SrAg2Si2 (I4/mmm): theory against experiment

Volume: calculated: optB88-vdW 20.75 Å³/atom; PET-MAD-S 1.6 (machine-learned potential) 20.23 Å³/atom; r²SCAN+rVV10 19.94 Å³/atom; LAK 21.22 Å³/atom; GGA-PBEsol 19.54 Å³/atom; MACE-MPA-0 (machine-learned potential) 20.85 Å³/atom; WC 19.84 Å³/atom; LDA 19.01 Å³/atom; GGA-PBE 20.53 Å³/atom; rev-vdW-DF2 20.35 Å³/atom; PET-OMat-S (machine-learned potential) 20.5 Å³/atom; PBE+D3 19.94 Å³/atom; r²SCAN 20.2 Å³/atom; SevenNet-0 (machine-learned potential) 20.65 Å³/atom | expt.: 20.11 Å³/atom (diffraction)
Lattice constant a: calculated: LDA 4.302 Å; GGA-PBE 4.418 Å; GGA-PBEsol 4.34 Å; r²SCAN 4.39 Å | expt.: 4.38 Å (ThCr2Si2 type, X-ray diffraction)
Lattice constant c: calculated: GGA-PBE 10.52 Å; GGA-PBEsol 10.38 Å; r²SCAN 10.48 Å; LDA 10.27 Å | expt.: 10.48 Å (diffraction); 10.464 Å (X-ray powder diffraction)
Density: calculated: GGA-PBEsol 6.107 g/cm³; r²SCAN+rVV10 5.99 g/cm³; GGA-PBE 5.816 g/cm³; r²SCAN 5.91 g/cm³; LDA 6.275 g/cm³ | expt.: 5.94 g/cm³ (ThCr2Si2 type, X-ray density, X-ray diffraction)